Computed values

We ran DFT (PBEsol) on Lu2YS4 [Cmmm] and found that its mean atomic volume is 21.7 Å³/atom.

We ran hybrid DFT (HSE06) on Ac₂ZnO₄ (actinium zinc oxide) [I4/mmm] and found that its mean atomic volume is 16.0 Å³/atom.

We ran DFT (r2SCAN) on MgPdAl2 [Cmcm] and found that its mean atomic volume is 17.1 Å³/atom.

When KBi₃O₄I₂ [Cm] is calculated with hybrid DFT (HSE06), the mean atomic volume is 22.9 Å³/atom.

We ran DFT (r2SCAN) on La2Sc4Al5 [I4/mmm] and found that its mean atomic volume is 22.6 Å³/atom.

We ran r2SCAN+rVV10 on zirconium(IV) nitride (Zr₃N₄) [R3̄m] and found that its mean atomic volume is 12.2 Å³/atom. Measurements on Zr3N4 (I-43d) find a volume of 10.94 Å³/atom (diffraction).

We ran DFT (r2SCAN) on CaY₄Si₃ (calcium yttrium silicide) [P3̄1m] and found that its mean atomic volume is 25.1 Å³/atom.

We ran DFT (PBEsol) on SrBiI [P4/nmm] and found that its mean atomic volume is 34.2 Å³/atom.

We ran DFT (r2SCAN) on intermetallic LaSc₅Zn₆ [P4/mmm] and found that its mean atomic volume is 19.6 Å³/atom.

We ran hybrid DFT (HSE06) on cubic perovskite strontium thorate and found that its mean atomic volume is 18.6 Å³/atom.

We ran DFT (r2SCAN) on Tl2Ba2Si2O7 [R-3m] and found that its mean atomic volume is 20.9 Å³/atom.

We ran DFT (r2SCAN) on AgScS₂ (silver scandium sulfide) [P3₁21] and found that its mean atomic volume is 19.8 Å³/atom.